DFT results

hexagonal WFe<sub>5</sub> (P-62m, no. 189); SevenNet-0 (machine-learned potential); softest optical mode frequency at q = 0 (negative if unstable) 108.5 cm^-1
triclinic KBiIn<sub>2</sub>I<sub>5</sub>Cl (P1, no. 1); HISS (remark: doubtful); m<sub>e</sub>* 1.39 m₀
tetragonal SrCu<sub>2</sub>SiAs (I4mm, no. 107); hybrid DFT (HSE06); calculated electronic band gap 0.00 eV
trigonal ordered PbGe<sub>0.5</sub>Si<sub>0.5</sub> (P3m1, no. 156), constrained to the Sn<sub>2</sub>GeSi lattice; DFT-PBEsol; electronic DOS in a window of about ±0.2 eV centered on the Fermi energy 0.296 states/eV per atom
rhombohedral Rb<sub>3</sub>K<sub>3</sub>TeS<sub>2</sub>Se<sub>3</sub> (R3, no. 146), -0.75% [1-100] uniaxial strain; hybrid DFT (HSE06) (remark: without LO-TO splitting); maximum zone-center phonon frequency (no LO-TO splitting) 373 cm^-1
orthorhombic BaAlAuGa<sub>2</sub> (Imm2, no. 44); DFT (r2SCAN); volume 22.6 A^3/atom
trigonal In<sub>2</sub>GaP<sub>3</sub> (P3m1, no. 156), (0001) biaxial strain, ε = -0.75%; PET-OMat-S (machine-learned potential); E(ε) − E(0) 1.178 meV/atom; ⟨σ<sub>∥</sub>⟩ (tension positive) -1.036 GPa
BaLaAu2Zn2 (P-3m1); DFT (r2SCAN); formation energy per atom -0.66 eV atom⁻¹
orthorhombic Hf<sub>2</sub>CoN (Cmcm, no. 63); DFT (r2SCAN); softest optical mode frequency at q = 0 (negative if unstable) 28.83 cm^-1
tetragonal ordered Mg<sub>0.5</sub>Zn<sub>0.5</sub>O (P4/mmm, no. 123), +1.5% [110] uniaxial strain; optB88-vdW; calculated E<sub>g</sub>^dir 2.680 eV [observed: Mg0.5Zn0.5O (alloy, P63mc): band gap 4.5 eV (film)]
tetragonal Cd<sub>2</sub>SnPbBi<sub>4</sub> (I-4, no. 82); DFT (LDA); formation energy per atom 0.13 eV atom⁻¹
monoclinic ordered CdS<sub>0.75</sub>Te<sub>0.25</sub> (Cm, no. 8), -1.5% axial strain along [100] at fixed cross-section; N12; E(ε) − E(0) 2.069 meV/atom; axial stress under uniaxial loading (tensile positive) -1.216 GPa
Ti2CuB2 (Cmmm); PET-OMAD-S (machine-learned potential) (remark: without LO-TO splitting); maximum zone-center phonon frequency (no LO-TO splitting) 833 cm^-1
rhombohedral KLi<sub>2</sub>As (R-3m, no. 166); DFT (r2SCAN); mass per unit volume 2.258 g cm⁻³; mean NN distance 2.716 Å; unit cell dimension a 4.417 Å; length of lattice vector c 16.70 Å; mean distance d<sub>avg</sub> of the 2 nearest atoms from the K site 3.140 Å
magnesite (MgCO3) (R-3c), -4.5% uniaxial strain along [1-100]; DFT (r2SCAN); volume 9.1 A^3/atom [observed: unstrained MgCO3 (R-3c): volume 9.30 Å³/atom (diffraction)]
cubic InP (F-43m, no. 216), [001]–[110] shear strain: +5.4%; GFN1-xTB (tight binding); softest optical mode frequency at q = 0 (negative if unstable) 326.5 cm^-1
tetragonal AgHg<sub>2</sub>GaTe<sub>4</sub> (I-42m, no. 121), (001) biaxial strain, ε = -2.4%; DFT-PBEsol; volume 31.6 A^3/atom
monoclinic InAu<sub>2</sub>Sb (Pm, no. 6); DFT-PBEsol; softest optical mode frequency at q = 0 (negative if unstable) 39.17 cm^-1
trigonal InAl<sub>3</sub>PAs<sub>3</sub> (P3m1, no. 156); DFT (LDA); calculated electronic band gap 1.00 eV
tetragonal LaMo<sub>2</sub>C<sub>2</sub> (I4/mmm, no. 139); TM; calculated electronic band gap 0.00 eV
cubic Mg<sub>2</sub>Sc<sub>6</sub>CO (Fm-3m, no. 225); MS0; volume 19.1 A^3/atom
monoclinic Mg<sub>2</sub>C<sub>3</sub> (C2/m, no. 12), +2.4% [001] uniaxial strain; DFT-PBEsol; E(ε) − E(0) 1.436 meV/atom; axial stress under uniaxial loading (tensile positive) 1.860 GPa
trigonal VMoSi<sub>2</sub>C<sub>4</sub> (P3m1, no. 156); DFT-PBEsol; volume 11.0 A^3/atom
monoclinic W<sub>2</sub>Ru<sub>2</sub>CN (Pm, no. 6); vdW-DF2; electronic DOS in a window of about ±0.2 eV centered on the Fermi energy 0.528 states/eV per atom